Crystal; Space group; Functional; Remark; Result; expt.
GaSb:Be (N_Be = 10^18.85 cm⁻³, T_growth = 700 °C, anion share = 0.54); -; VASP (PBEsol); in holes, at the solubility limit; log10 doping limit (cm⁻³) 20.41; -
Sr2AlH4I3; #4; r2SCAN+rVV10; -; E_form -1.00 eV per atom; -
Ca3Au4; #51; DFT-PBE; -; V/N 25.0 Å³/atom; -
⅔ F + ⅓ H on diamond (111) at −2% strain; -; DFT-PBEsol; -; ΔE of the grafting reaction 0.709 eV per site; -
M-type LuTaO4; C2/c; r2SCAN, of the electrons alone, at long wavelengths; -; "refr. index 2.099; n_max − n_min 0.121"; -
CoTe; #194; DFT-r2SCAN; -; "maximum local magnetic moment 1.53 μ_B; saturation magnetic polarisation J_s 0.00 T; magnitude of the spin polarization at the Fermi level 0.0 %; lowest energy among non-FM spin configurations, referenced to FM -10 meV per magnetic atom"; -
Cs3AcAsO3(AsO4); P3m1; DFT-r2SCAN; -; magnetic moment 0.00 Bohr magnetons per atom; -
TiC/HfO2(2.2 nm)/SiO2(0.4 nm) (cap plane: 1 La, O-plane vacancies: 3, contact-plane vacancies: 4, 2nd plane: 1 N + 2 O); -; DFT-PBEsol; -; work of separation (WoS) 8.41 J m⁻²; -
RbPrS2; R-3m; r2SCAN+rVV10; -; V/N 29.6 Å³/atom; volume 29.44 Å³/atom (293 K, diffraction)
ZnBe2S3; #44; DD-RSH-CAM with spin-orbit coupling; -; calculated smallest vertical gap relative to the band gap E_g, both from DD-RSH-CAM 0.15 eV; -
KZr3Se4; #187; DFT-r2SCAN; -; E_form -1.53 eV per atom; -
WSe2 doped to 10^19.83 cm⁻³ with niobium, grown at 900 °C in 10^−3.5 bar of hydrogen with the anion chemical potential a fraction 0.3 of the way from the anion-poor to the anion-rich limit, and subsequently annealed at 425 °C; -; our DFT code (r2SCAN); in holes, at the solubility limit; log10 doping limit (cm⁻³) 20.95; -